DFT results

With MACE-MPA-0+D3(BJ) (machine-learned potential), we obtain for Ti2Sn3S7Se3 in P3m1, no. 156 a lowest optical phonon at the zone centre (negative if imaginary) of 15.79 cm⁻¹.
Calculations on SrCa2P2 in P-3m1, no. 164 with PET-OMAD-S (machine-learned potential) yield a shear modulus (Hill average) of 23.07 GPa, a Young's modulus (Hill average) of 58.32 GPa, an elastic constant C11 of 79.15 GPa, an elastic constant C12 of 33.00 GPa, an elastic constant C13 of 31.02 GPa and an elastic constant C33 of 42.64 GPa.
With HSE06, we obtain for BaMgPdCd in R3m, no. 160 an elastic Debye temperature of 170.9 K.
With PBEsol, we obtain for ScGaZnO4 in R3m a volume of 11.2 Å³/atom.
Calculations on FeCoNiPt in Pmmm, no. 47 with PBEsol+DMFT yield a largest lasting moment of a d shell in the paramagnet of 2.514 μB and a largest instantaneous moment of a d shell of 2.758 μB.
Calculations on rutile titania with Buckingham (force field) yield a volume of 10.1 Å³/atom. Experiment gives it a volume of 10.39 Å³/atom (300 K, diffraction).
Calculations on Ag3Sc2Au2Zn in P-4m2, no. 115 with OFR2 yield a density of states within about 0.2 eV of the Fermi level of 0.456 states/eV per atom.
Calculations on Zr3MnO in Pm-3m, no. 221 ([110] axis strained uniaxially by -2%) with PBEsol yield a lowest optical phonon at the zone centre (negative if imaginary) of 126.4 cm⁻¹.
With HSE06, we obtain for ZnAg3 in Pm-3m, no. 221 a volume of 16.9 Å³/atom.
With r²SCAN, we obtain for Rb2CaCl2I2 in I4/mmm, no. 139 ((001) in-plane biaxial strain of +2%) a lattice constant a of 5.486 Å, a lattice constant c of 18.43 Å, a density of 3.207 g/cm³, a mean distance to the nearest neighbour of 3.106 Å, a shortest distance from Ca to its first shell of neighbours of 2.743 Å and a longest distance from Ca to its first shell of neighbours of 2.743 Å.
Calculations on Na4BaBi2 in R-3m with vdW-DF-cx (remark: without LO-TO splitting) yield a highest zone-center phonon of 186 cm-1.
With HSE06, we obtain for PtAu3Al8 in Pm-3m, no. 221 a volume of 18.0 Å³/atom.
With r²SCAN, we obtain for ordered BiSe0.5S0.5 in R3m, no. 160 (remark: without LO-TO splitting) a highest zone-center phonon of 153 cm-1.
Calculations on gallium antimonate in P21/c, no. 14 with GAM (remark: doubtful: it includes the strain energy of another functional's geometry) yield a formation energy of -1.47 eV/atom.
With r2SCAN0, we obtain for Cd4ZnSeTe4 in I-4m2 a calculated smallest direct gap of 2.364 eV.
With PBEsol, we obtain for BaSrAuP in F-43m, no. 216 an electron effective mass of 0.13 m_e.
With PET-OMat-S (machine-learned potential), we obtain for CaNiSiGe2 in I4mm, no. 107 an elastic constant C44 of 41.57 GPa, a Poisson's ratio (Hill average) of 0.320, a longitudinal speed of sound in a polycrystal of 5.053 km/s, a transverse speed of sound in a polycrystal of 2.599 km/s and an elastic Debye temperature of 332.0 K.
With PET-OMat-S (machine-learned potential), we obtain for MgCd2Hg2Te5 in R3m, no. 160 a formation energy of -0.42 eV/atom.
With r2SCAN+D3(BJ)-ATM, we obtain for Sc4Rh4Te3S in P-43m, no. 215 a hole mass (harmonic mean over directions) of 0.191 m_e and an energy of mixing from ScRhTe and ScRhS in the F-43m structure of 34.98 meV/atom.
With r²SCAN, we obtain for CsK2PO4 in I-42m, no. 121 (at p = 5 GPa) a lattice constant a of 6.104 Å, a lattice constant c of 7.311 Å, a density of 3.731 g/cm³, a mean distance to the nearest neighbour of 1.979 Å and a mean distance from the P site to its 4 nearest neighbours of 1.545 Å.
Calculations on Ga3AlAsSb3 in P3m1, no. 156 ([11-20] axis strained uniaxially by -2%) with r2SCAN+SOC yield a volume of 27.2 Å³/atom.
Calculations on SrAuGe3 in I4mm with PBEsol yield a density of states within about 0.2 eV of the Fermi level of 0.251 states/eV per atom, a Drude plasma energy (mean over directions) of 4.995 eV, a Drude plasma energy (in the basal plane) of 5.895 eV, a Drude plasma energy (along c) of 2.314 eV, a resistivity times mean free path, ρλ (mean over directions) of 19.41 10⁻¹⁶ Ω m² and a resistivity times mean free path, ρλ (in the basal plane) of 14.32 10⁻¹⁶ Ω m².
Calculations on Pd7Li in Fm-3m (on the lattice of Pd7Ni) with r²SCAN (remark: without LO-TO splitting) yield a highest zone-center phonon of 325 cm-1.
Calculations on Li2BeZnSb2 in P-4m2, no. 115 with SOGGA (remark: without LO-TO splitting) yield a highest zone-center phonon of 420 cm-1.
Calculations on MgCd4Te3S2 in Cm, no. 8 with PET-OMat-S (machine-learned potential) yield a shear modulus (Hill average) of 14.40 GPa, a Young's modulus (Hill average) of 38.59 GPa, a highest zone-centre vibration of the computed cell of 330.1 cm⁻¹, an energy of mixing from MgCd4Te5 and MgCd4S5 in the Imm2 structure of 32.48 meV/atom, a Poisson's ratio (Hill average) of 0.340 and a longitudinal speed of sound in a polycrystal of 3.494 km/s.
With MACE-MPA-0 (machine-learned potential), we obtain for Ta2Se3 in P21/m, no. 11 ((100) in-plane biaxial strain of -1.2%) a volume of 20.3 Å³/atom.
Calculations on Mg2LaAg in F-43m, no. 216 with r²SCAN yield a resistivity at 300 K of 45.9 μΩ cm.
Calculations on NbRh in P2/m, no. 10 (at p = 6 GPa) with HSE06 yield a density of states within about 0.2 eV of the Fermi level of 0.761 states/eV per atom.
With PET-OMAD-S (machine-learned potential), we obtain for Ti2RhPdGa2 in P-6m2, no. 187 an elastic constant C44 of 14.61 GPa, a Poisson's ratio (Hill average) of 0.389, a longitudinal speed of sound in a polycrystal of 4.912 km/s, a transverse speed of sound in a polycrystal of 2.096 km/s and an elastic Debye temperature of 289.1 K.
Calculations on B1 magnesium selenide (applied [110]–[001] shear of +1.8%) with HSE06 yield a calculated smallest direct gap of 3.508 eV, an energy relative to the unstrained cell of 0.951 meV/atom and a shear stress of 0.842 GPa. As measured, unstrained MgSe (zincblende, F-43m) has a band gap of 4.0 eV.
Calculations on ordered Mg0.6Zn0.4O in R-3m, no. 166 with GAM yield an electron effective mass of 0.29 m_e.
With rVV10, we obtain for SiGeS2Se2 in Imma, no. 74 a bulk modulus of 21 GPa.